Formula	Symmetry	Case	Functional	Remark	Volume per atom [Å³ per atom]	measured
InGeScTe3	C2	-	r2SCAN	-	29.4	-
Li₂Be₂PBi	P4mm	-	PBEsol	-	15.7	-
diamond cubic Si	-	-	LDA	-	19.8	volume = 20.02 Å³/atom (300 K, diffraction)
InAl₄P₅	R3m	at a pressure of 1.5 GPa	r²SCAN+D3(BJ)	-	20.9	-
Ta₂NbRu	P4/mmm	-2.25% equibiaxial strain in (100)	HSE06	-	16.2	-
HgZn₄Se₂Te₃	R3m	-	LDA	-	25.9	-
W2Al2S5O3	P1	-	r2SCAN	-	15.8	-
InSbSeTe₂	C2/m	-	rVV10	-	31.5	-
Ti₆Mn₃TlIn₂	Cmmm	-	PBEsol	doubtful: it relaxed to a cell whose proportions differ from the given one's by over 8%	15.7	-
Cu2AlBSe4	I-4	+3% uniaxial strain along [001]	HSE06	-	19.6	-
SrPbAlTaO₆	F-43m	-	PBEsol	-	11.9	-
Y3Au2In	P4/mmm	-1% biaxial strain in the (100) plane	PBEsol	-	23.3	-
β-PbO₂	P4₂/mnm	uniaxially strained by +1.5% along [100]	r²SCAN+rVV10	doubtful: the cells may differ in a second way, such as a distortion that only some of them made, so their differences needn't come from the stated change	14.1	unstrained PbO2 (P42/mnm): volume = 13.88 Å³/atom (diffraction)
HfSi3C4	R3m	-	HSE06	-	11.6	-
YIn₂AlN₄	Pm	-	r2SCAN	-	14.7	-
HgAl₄As₄S	R3m	-	MACE-MPA-0 (machine-learned potential)	-	24.0	-